First-principles data

tetragonal BiCdHSr (P4/nmm) by PBEsol -> strong-absorption onset (α = 10 μm⁻¹) 1.440 eV, reflectance at 589 nm 48.30 %, 589 nm extinction coefficient 2.048, optical constant n at 193 nm 0.735, 193 nm extinction coefficient 1.731
tetragonal CoIrMn2Pt4 (P4/mmm), superlattice with 2/2 periodicity by r2SCAN (remark: not the ground state) -> magnetization M 1.4 μ_B/atom
CaSeO4 (I41/a) by SG4 -> average electron effective mass 0.54 mₑ
tetragonal Al4FeMn (P4/mmm) by r2SCAN -> magnetization M 0.4 μ_B/atom
CdHgRu4P2 (Amm2), 1 + 1 superlattice by r2SCAN -> crystal density 10.48 g/cc, average distance from each atom to its closest neighbor 2.440 angstrom, lattice parameter a 6.017 angstrom, b-axis length 3.082 angstrom, lattice parameter c 13.32 angstrom, average distance d_avg from Hg to the 13 nearest atoms 3.012 angstrom
orthorhombic Hf2SeTe (Pmc21) by optB86b-vdW -> D(E) averaged from about 0.4 eV below to about 0.4 eV above EF 0.365 states/eV per atom
TaTiSi (P4/mbm), 1 + 1 superlattice by HSE03 -> computed E_gap 0.0 eV
monoclinic AsCa2H2Mn2Sb (P21/m), superlattice with 2/2 periodicity by SCAN+rVV10 (remark: not the ground state; doubtful: it includes the strain energy of another functional's geometry) -> ΔEf -0.6 eV/atom
rhombohedral AgInSe2 (R3m) by MACE-MPA-0 (machine-learned potential) -> mean atomic volume 29 Å³ per atom [observed: AgInSe2 (I-42d): volume = 27.00 Å³/atom (diffraction)]
monoclinic AlGaNi2Sn (P2/m), superlattice with 1/1 periodicity by r²SCAN+rVV10 -> ΔEf -0.4 eV/atom
F2NpO2, nanosheet, bilayer, parallel stacking, O over O by HSE03 -> E_vac − E_VBM 9.4 eV
hexagonal Ag2AlGaO4 (P-6m2), superlattice with 2/2 periodicity by HSE06 -> ΔEf -1.7 eV/atom
monoclinic F2SSc2Se (P21/m), superlattice with 4/4 periodicity by PBEsol -> computed E_gap 0.3 eV
cubic HHoO (F-43m) by PBEsol+SOC -> maximum atom-resolved spin moment 3.708 Bohr magnetons, max. abs. orbital moment on a single atom 3.271 Bohr magnetons
tetragonal HfInN2 (P4/mmm), superlattice with 1/1 periodicity by r2SCAN -> D(E) averaged from about 0.4 eV below to about 0.4 eV above EF 0.266 states/eV per atom
tetragonal AlBi4InSr2 (P4/mmm), superlattice with 1/1 periodicity by HSE06 -> ΔEf -0.4 eV/atom
orthorhombic GeS2Sc3 (Immm) by r2SCAN -> D(E) averaged from about 0.4 eV below to about 0.4 eV above EF 0.314 states/eV per atom
orthorhombic NiPtRuV (Pmmm) by PBEsol -> mean atomic volume 13 Å³ per atom
SiS2, sheet, two layers, turned 180°, S over S by r²SCAN+D4 -> E_vac − E_VBM 6.7 eV
tetragonal Ag2Cd2CsRbSe4 (P-4m2), superlattice with 2/2 periodicity by MS-PBEl (remark: doubtful: it includes the strain energy of another functional's geometry) -> ΔEf -0.7 eV/atom
monoclinic BPdPt (P2/m), superlattice with 2/2 periodicity by PBEsol -> bulk modulus B 221 GPa
orthorhombic Ag5Pd5Sn2 (Pmmm), superlattice with 1/1 periodicity by SevenNet-l3i5 (machine-learned potential) -> GH 28.07 GPa, E_Hill 77.80 GPa, ν_VRH 0.386, polycrystalline longitudinal elastic wave velocity vl 3.804 km s⁻¹, S-wave velocity of the polycrystalline material 1.640 km s⁻¹, elastic Debye temperature θD 213.1 K
Sr2Ni4GaGe (P21/m), 2 + 2 superlattice by r2SCAN -> crystal density 5.986 g/cc, average distance from each atom to its closest neighbor 2.529 angstrom, lattice parameter a 5.684 angstrom, b-axis length 6.596 angstrom, lattice parameter c 8.174 angstrom, β (conventional cell) 90.03 degrees
trigonal BaBiGa (P3m1) by r2SCAN -> computed E_gap 0.3 eV